Simulation summary

Formula & Symmetry & Theory & V/N [Å3/atom] & experimental value \\
\hline
Pd2PbBi & Cmc21 & DFT (r2SCAN) & 21.2 & - \\
lithium manganese oxide Li4MnO4 & P-1, no. 2 & r2SCAN+U & 9.0 & - \\
C12H15N5O3 & P-1, no. 2 & r2SCAN+rVV10 & 8.8 & - \\
cesium praseodymium samarium selenide Cs3PrSm2Se6 & C2/m, no. 12 & r2SCAN+rVV10 & 33.7 & - \\
Na2SbF5 (sodium pentafluoroantimonate(III)) & P2_12_12_1, no. 19 & DFT (r2SCAN) & 15.2 & - \\
cesium titanium fluoride Cs3TiF7 & P4/mbm, no. 127 & DFT (r2SCAN) & 20.3 & volume 20.60 Å³/atom (diffraction) \\
ZrCu4Ge2 & P42/mnm & DFT (r2SCAN) & 14.2 & - \\
Cu-Au-Al compound Cu2Au5Al & Pbam, no. 55 & DFT (r2SCAN) & 15.7 & - \\
Ti-Mn-Cu compound Ti6MnCu & I4/mmm, no. 139 & DFT (r2SCAN) & 15.4 & - \\
mercury scandium chloride HgScCl3 & R-3, no. 148 & r2SCAN+rVV10 & 30.5 & - \\
Ni-Ga-Al compound Ni5Ga4Al & P4/mmm, no. 123 & DFT (r2SCAN) & 11.9 & - \\
Zr4C3 & C2/m & DFT (r2SCAN) & 15.0 & - \\
potassium sodium magnesium chloride K3Na3MgCl8 & R-3m, no. 166 & r2SCAN+rVV10 & 26.4 & - \\
Sc3Mg5 & Cmmm & DFT (r2SCAN) & 23.0 & - \\
La-Ag-Zn-Ga compound La2AgZn4Ga3 & P-4m2, no. 115 & DFT (r2SCAN) & 19.8 & - \\
Y2Mg & Cmcm & DFT (r2SCAN) & 29.5 & - \\
La-Ni-Cu-In compound LaNiCuIn5 & Imm2, no. 44 & DFT (r2SCAN) & 21.8 & - \\
As2S5Sr2 & Pca2_1, no. 29 & DFT (r2SCAN) & 24.8 & - \\
lanthanum scandium telluride La3ScTe6 & Pnnm, no. 58 & r2SCAN+rVV10 & 32.4 & - \\
Sr6N2Te3 & R-3c & r2SCAN+rVV10 & 29.0 & - \\
CuNiS4 & C2/c & r2SCAN+rVV10 & 17.8 & - \\
Rb4InI5 & I4 & r2SCAN+rVV10 & 47.2 & - \\
calcium manganese antimonide Ca2MnSb2 & Cmc2_1, no. 36 & r2SCAN+rVV10 & 28.7 & - \\
CeNiCl6 & P-31m & r2SCAN+U+rVV10 & 26.8 & - \\
Cr3Ta8O24 & Imm2 & r2SCAN+U & 11.7 & - \\
thallium zirconium tantalum oxide TlZr2TaO8 & Cmmm, no. 65 & DFT (r2SCAN) & 12.9 & - \\
Sc-Hf-Zn compound Sc2HfZn & P4/mmm, no. 123 & DFT (r2SCAN) & 20.9 & - \\
Y-Sc-Ga compound Y5Sc4Ga4 & I4/m, no. 87 & DFT (r2SCAN) & 24.6 & - \\
manganese rhodium arsenide MnRh2As & Immm, no. 71 & DFT (r2SCAN) & 14.1 & - \\
C12H13CdNO6S2 & P2_1, no. 4 & r2SCAN+rVV10 & 10.3 & - \\
Dy6IO12 & R-3 & DFT (r2SCAN) & 13.7 & - \\
lanthanum ytterbium rhodium oxide La2YbRhO6 & P2_1/c, no. 14 & DFT (r2SCAN) & 13.5 & - \\